Calculated properties

* tungstenite (WS2) in P63/mmc: HSE06@PBE calculated band gap 1.47 eV; vs measured: band gap = 1.4 eV (layered van der Waals crystal, 300 K, ionic liquid-gated ambipolar transistor transfer curves)
* 6H-ZnS: HSE06@PBE calculated band gap 3.43 eV; vs measured: band gap = 3.84 eV (6H)
* hexagonal K3Sb, (0001) slab, 10.7 Å film: HSE06@PBE calculated band gap 1.03 eV; vs measured: K3Sb (hexagonal, Na3As type, P63/mmc): band gap = 1.1 eV (n-type)
* rocksalt KCl in Fm-3m, (001) slab, 6.2 Å film: GGA-PBE calculated band gap 5.10 eV; vs measured: bulk KCl (NaCl structure, Fm-3m): band gap = 8.5 eV (approximate value)
* W in Im-3m, (111) surface, 12.9 Å film: DFT-LDA calculated band gap 0.00 eV; vs measured: bulk W (Im-3m): band gap = 0 eV (a metal, no gap)
* Sb2Se2Te in R3m: HSE06@PBE (remark: doubtful: the step to a band edge, which was taken from another method's bands, may not hold here) calculated band gap 0.21 eV
* ilmenite NaSbO3 in R-3: GGA-PBE calculated band gap 2.64 eV; vs measured: band gap = 3.6 eV (ilmenite)
* wurtzite CuCl in P63mc, (11-20) surface, 7.5 Å film: rVV10 calculated band gap 1.35 eV; vs measured: bulk CuCl (F-43m): band gap = 3.4 eV
* Ga3PAs2 in Imm2, (010) slab, 17.8 Å film: HSE06@PBE calculated band gap 1.54 eV
* In3AsSb2 in P-3m1, (11-20) slab, 6.2 Å film: PBEsol+D3(BJ) calculated band gap 0.00 eV
* gamma-TeO2: GGA-PBE calculated band gap 2.89 eV; vs measured: TeO2 (P41212): band gap = 3.58 eV (powder, 295 K, diffuse reflectance)
* diamond-cubic Ge in Fd-3m, (111) surface, 6.5 Å film, hydrogen-capped: r2SCAN meta-GGA calculated band gap 0.99 eV
* Ca2Ge in Pnma, (010) surface, 7.2 Å film: HSE06 hybrid DFT calculated band gap 0.37 eV
* InAl2P2As in P3m1: revTPSS calculated band gap 0.74 eV
* ordered In0.5Al0.5As0.5P0.5 in Pmn21: GGA-PBE calculated band gap 0.69 eV
* Mg2AsI in R3m: GLLB-SC calculated band gap 2.19 eV